First-principles data

At the DFT-PBEsol level, Pr2CuS4 (space group I4/mmm) (at 2 GPa) shows a lattice constant a of 4.317 Å, a lattice constant c of 14.80 Å, a density of 5.702 g/cm³, a mean distance to the nearest neighbour of 2.470 Å, a shortest distance from Pr to its first shell of neighbours of 2.718 Å and a longest distance from Pr to its first shell of neighbours of 3.131 Å.
At the PET-MAD-S 1.6 (machine-learned potential) level, Na4SSe (space group P4/mmm) ((001) biaxial strain, ε = -1%) (remark: without LO-TO splitting) shows a highest zone-center phonon frequency of 241 cm⁻¹.
At the DFT-PBEsol level, CoNi2Ag3 (space group Cm) (remark: doubtful) shows a density of states within about 0.2 eV of the Fermi level of 1.435 states/eV per atom.
At the DFT-HSE06 level, Pb2SSe (space group P3m1) shows a calculated smallest direct gap of 0.340 eV. When PbS0.5Se0.5 (alloy, Fm-3m) is measured, the band gap is 0.33 eV (300 K).
At the DFT-PBEsol level, Cd2SeTe (space group P3m1) shows a formation energy of -0.45 eV per atom.
At the DFT-PBEsol level, a sheet of CdSn3O4 (-1% uniaxial strain in its plane, at right angles to a shortest lattice vector) (remark: doubtful) shows a mean electron effective mass of 2.53 electron masses.
According to DFT-PBE, Pb2HfNbO6 (space group P4/mmm) has a bulk modulus of 170 GPa.
According to DFT-r2SCAN, Ba2S3 (space group I4_1md) has a formation energy of -1.90 eV per atom.
At the DFT-PBEsol level, ScInN2 (space group R-3m) (uniaxial strain ∥ [0001]: -1.5%) shows a volume of 11.9 Å³ per atom.
At the CHGNet 0.3.0+D3(BJ) (machine-learned potential) level, HfZr3O8 (space group Amm2) (+2.25% uniaxial deformation along [010], cell otherwise fixed) shows an energy relative to the unstrained cell of 5.402 meV/atom and a uniaxial stress, positive in tension of 6.497 GPa.
At the DFT (LDA) level, SnCdSSe (space group Pm) (remark: doubtful: it includes the strain energy of another functional's geometry) shows a formation energy of -0.45 eV per atom.
At the DFT-PBEsol level, Co3Pt2 (space group C2/m) (with the lattice vectors of Co3Ni2) shows a density of states within about 0.2 eV of the Fermi level of 1.259 states/eV per atom, a spin polarisation near the Fermi level of 0.17 % and a largest spin moment on one atom of 1.325 μB.
At the MACE-MPA-0 (machine-learned potential) level, MoNiSi4 (space group R-3m) (remark: doubtful: it relaxed to a cell whose proportions differ from the given one's by over 8%; without LO-TO splitting) shows a highest zone-center phonon frequency of 368 cm⁻¹.
At the rev-vdW-DF2 level, Sn2Ge3Se5 (space group C2/m) ((001) biaxial strain, ε = +1%) shows a calculated band gap of 0.00 eV. Measurements on Sn0.40Ge0.60Se (Pnma) find a band gap of 1.05 eV (nanostructure, diffuse reflectance).
At the AM05 level, LaLi2In (space group Fm-3m) shows a calculated band gap of 0.00 eV.
At the DFT-PBE level, CoZr3Ni2Si3 (space group P3m1) ((0001) biaxial strain, ε = -2%) shows a lattice constant a of 3.884 Å, a lattice constant c of 11.39 Å, a density of 5.958 g/cm³, a mean distance to the nearest neighbour of 2.447 Å, a shortest distance from Si to its first shell of neighbours of 2.376 Å and a longest distance from Si to its first shell of neighbours of 2.896 Å.